{"formula": "RbTaO2F2", "sg": "P4/mmm", "xc": "r2SCAN+rVV10", "V/N [Å3/atom]": 16}
{"formula": "RbOH·H2O", "sg": "Cmc21", "xc": "r²SCAN", "net spin moment [Bohr magnetons per atom]": 0.0}
{"formula": "CsAuCl2", "sg": "Pa-3", "xc": "r²SCAN", "ρ [g/cm3]": 4.29, "energy relative to competing phases [meV/atom]": 37, "cohesive energy per atom [eV/atom]": 3.00}
{"formula": "KNiF4", "sg": "P-62m, No. 189", "xc": "r2SCAN+U", "ρ [g/cm3]": 3.44, "energy relative to competing phases [meV/atom]": 72}
{"formula": "CaAgAs", "sg": "Pnma", "xc": "GGA-PBE", "formation energy from the elements [eV/atom]": -0.8}
{"formula": "Li3Cr5O8", "sg": "Pm, No. 6", "xc": "r2SCAN+U", "net spin moment [Bohr magnetons per atom]": 0.2}
{"formula": "Y4Pt3As4", "sg": "Imm2, No. 44", "xc": "GGA-PBE", "V/N [Å3/atom]": 22}
{"formula": "LuCr2Ge2", "sg": "I4/mmm, No. 139", "xc": "r²SCAN", "V/N [Å3/atom]": 17}
{"formula": "Sc5Sb3", "sg": "P63/mcm", "xc": "GGA-PBEsol", "formation energy from the elements [eV/atom]": -0.9, "measured": "Sc5Sb3 (Pnma): formation enthalpy -763.2 kJ/mol (powder, 298 K, high-temperature direct synthesis calorimetry)"}
{"formula": "LiCuSc2Se4", "sg": "C2/m, No. 12", "xc": "r2SCAN+rVV10", "formation energy from the elements [eV/atom]": -1.5}
{"formula": "Rb2CuPtO4", "sg": "Cmmm, No. 65", "xc": "r²SCAN", "largest local moment [μB]": 0.50, "J_s [T]": 0.00, "energy of the lowest non-ferromagnetic order relative to the ferromagnetic state [meV per magnetic atom]": -68}
{"formula": "CsHgBr2Cl", "sg": "P4/mbm", "xc": "r2SCAN+rVV10", "ρ [g/cm3]": 5.26, "energy relative to competing phases [meV/atom]": 10, "cohesive energy per atom [eV/atom]": 2.44}
{"formula": "Sr4Mn2O7", "sg": "C2/m", "xc": "r2SCAN+U", "net spin moment [Bohr magnetons per atom]": 0.0}
{"formula": "LiFeTiO4", "sg": "Imma, No. 74", "xc": "HSE", "calculated electronic band gap [eV]": 3.1}
{"formula": "PbAuI7", "sg": "C2/c, No. 15", "xc": "GGA-PBE", "net spin moment [Bohr magnetons per atom]": 0.0}
{"formula": "Zr3Os", "sg": "Cmcm, No. 63", "xc": "r²SCAN", "formation energy from the elements [eV/atom]": -0.3}
{"formula": "IO2", "sg": "Fdd2, No. 43", "xc": "r2SCAN+D4", "ρ [g/cm3]": 4.71, "measured": "IO2 (P21/c): density 4.97 g/cm³"}
{"formula": "LaPtGe", "sg": "I41md", "xc": "r²SCAN", "lowest principal value of ρ_e-ph at 300 K from the r2SCAN functional [uOhm cm]": 117.84, "resistivity anisotropy ρ_max/ρ_min (r2SCAN)": 1.06, "r2SCAN electron-phonon resistivity at 77 K in the Ziman approximation [uOhm cm]": 25.71, "temperature coefficient of the phonon-limited resistivity at 300 K in r2SCAN [% per K]": 0.343, "Drude relaxation time at 300 K (r2SCAN) [fs]": 4.4, "ħω_p (r²SCAN) [eV]": 3.02}
{"formula": "Mn2Fe6O11", "sg": "P1", "xc": "r2SCAN+U", "formation energy from the elements [eV/atom]": -1.7}
{"formula": "NaCu2TiO4", "sg": "I-42m, No. 121", "xc": "r²SCAN", "net spin moment [Bohr magnetons per atom]": 0.1}
{"formula": "Sc3Rh3Sn2", "sg": "P63/mcm, No. 193", "case": "NM calculation", "xc": "r²SCAN", "ρ [g/cm3]": 7.47, "cohesive energy per atom [eV/atom]": 5.08, "density of states at the Fermi energy [per eV per atom]": 0.601}
{"formula": "Lu2O2(SO4)", "sg": "C2/c", "xc": "GW (G0W0 from r2SCAN)", "calculated electronic band gap [eV]": 8.1}
{"formula": "Rb3CrI5Cl", "sg": "Pm, No. 6", "xc": "r2SCAN+rVV10", "net spin moment [Bohr magnetons per atom]": 0.0}
{"formula": "PtTe2", "sg": "P-3m1, No. 164", "xc": "r2SCAN+D4", "net spin moment [Bohr magnetons per atom]": 0.0}
{"formula": "Sr2Cu3O4Cl2", "sg": "I4/mmm, No. 139", "xc": "r2SCAN+rVV10", "spin polarisation of the current along its most favourable direction [%]": 0.0, "maximum altermagnetic splitting ΔE_max [eV]": 0.00, "mean altermagnetic band splitting [eV]": 0.000}
{"formula": "Co8P", "sg": "I4/mmm, No. 139", "xc": "r²SCAN", "ρ [g/cm3]": 8.65, "energy relative to competing phases [meV/atom]": 153, "cohesive energy per atom [eV/atom]": 4.58, "density of states at the Fermi energy [per eV per atom]": 0.95}
{"formula": "CsCuHg2Se3", "sg": "P42/mmc, No. 131", "xc": "HSE", "formation energy from the elements [eV/atom]": -0.5}
{"formula": "LiFe2SbO6", "sg": "Fdd2, No. 43", "xc": "r2SCAN+U", "largest local moment [μB]": 3.98, "J_s [T]": 0.00, "energy of the lowest non-ferromagnetic order relative to the ferromagnetic state [meV per magnetic atom]": -15}
{"formula": "LuPtSn", "sg": "P-62m, No. 189", "xc": "r²SCAN", "formation energy from the elements [eV/atom]": -1.1}
{"formula": "Cs2Ta4O11", "sg": "Imm2, No. 44", "xc": "r²SCAN", "V/N [Å3/atom]": 17}
{"formula": "LiTa2S4", "sg": "P-6m2, No. 187", "xc": "r²SCAN", "net spin moment [Bohr magnetons per atom]": 0.1}
{"formula": "Rb2Ba2O3", "sg": "C2/m", "xc": "derived from G0W0 from HSE06", "G0W0 correction to the HSE06 band gap [eV]": 0.85}